Simulation summary

MACE-MPA-0 (machine-learned potential) run on TaMo2CrN4 (#187) finished: lowest zone-center optical phonon frequency (negative if imaginary) = 93.29 cm-1
PBEsol run on sinoite (Si2N2O), +3% biaxial strain in the (100) plane, other dimensions held finished: lowest zone-center optical phonon frequency (negative if imaginary) = 157.4 cm-1, direction-averaged optical dielectric constant = 3.401, directionally averaged long-wavelength refractive index = 1.844 [experimental value: unstrained Si2N2O (sinoite, Cmc21): refractive index = 1.855 (at 589 nm, middle principal value)]
PBEsol run on wurtzite MgO (P63mc) finished: lowest zone-center optical phonon frequency (negative if imaginary) = 192.2 cm-1
PET-MAD-S 1.6 (machine-learned potential) run on Ge5C3 (#215) finished: lowest zone-center optical phonon frequency (negative if imaginary) = 150.9 cm-1
PET-OMAD-S (machine-learned potential) run on ScBN2 (R3m) finished: lowest zone-center optical phonon frequency (negative if imaginary) = -177.9 cm-1
PET-OMat-S (machine-learned potential) run on PtNiGeSi (#26) finished: lowest zone-center optical phonon frequency (negative if imaginary) = 79.11 cm-1
PBE run on zinc-blende AlP, +2.25% shear strain between [110] and [001] finished: lowest zone-center optical phonon frequency (negative if imaginary) = 430.1 cm-1
PBE+D3(BJ) run on TaNbW2S4Se4 (#187), +1.6% biaxial strain in the (0001) plane finished: lowest zone-center optical phonon frequency (negative if imaginary) = 14.49 cm-1
WC run on ilmenite LiNbO3 finished: lowest zone-center optical phonon frequency (negative if imaginary) = 172.0 cm-1
PBEsol run on GeSi7 (#38), -0.5% uniaxial strain along [001] finished: lowest zone-center optical phonon frequency (negative if imaginary) = 82.42 cm-1
PBE run on MgCdZnO3 (#156), -1.5% uniaxial strain along [1-100] finished: lowest zone-center optical phonon frequency (negative if imaginary) = 92.53 cm-1
PBEsol run on GeSnO3 (#221) finished: lowest zone-center optical phonon frequency (negative if imaginary) = -240.5 cm-1, direction-averaged optical dielectric constant = 7.413, directionally averaged long-wavelength refractive index = 2.723, birefringence (ne − no) = 0.000
PBEsol run on fluorite CdF2 (#225), -4.5% uniaxial strain along [110], other dimensions held finished: lowest zone-center optical phonon frequency (negative if imaginary) = 233.1 cm-1, direction-averaged optical dielectric constant = 2.859, directionally averaged long-wavelength refractive index = 1.691 [experimental value: unstrained CdF2 (Fm-3m): electronic permittivity = 2.4, refractive index = 1.562 (at 589 nm)]
SevenNet-l3i5 (machine-learned potential) run on Gd2SeTe (#166) finished: lowest zone-center optical phonon frequency (negative if imaginary) = 77.67 cm-1
PET-OMAD-S (machine-learned potential) run on RbYS2 (#166), +1% biaxial strain in the (11-20) plane finished: lowest zone-center optical phonon frequency (negative if imaginary) = 71.76 cm-1
SevenNet-0 (machine-learned potential) run on Ti5SnP6 (#12) finished: lowest zone-center optical phonon frequency (negative if imaginary) = 66.23 cm-1